First-principles data

When TiGa<sub>3</sub> in Pm-3m is calculated with r2SCAN, the average volume per atom is 15.4 Å³/atom. Measurements on TiGa3 (I4/mmm) find a volume of 15.75 Å³/atom (diffraction).
We ran PBEsol on magnesium orthogermanate in I-42d (biaxial ε<sub>∥</sub> = -1.5%, (001) plane) and found that its average volume per atom is 11.9 Å³/atom. In the lab, unstrained Mg2GeO4 (Fd-3m) shows a volume of 10.01 Å³/atom (diffraction).
When Ba<sub>2</sub>ScBiN<sub>6</sub> in P4/mmm (uniaxial strain ε = +1.6% along [110]) is calculated with HSE06, the average volume per atom is 15.9 Å³/atom.
When Na<sub>2</sub>AuGaF<sub>6</sub> in C2/m (biaxial ε<sub>∥</sub> = -0.5%, (100) plane) is calculated with r2SCAN, the average volume per atom is 13.9 Å³/atom.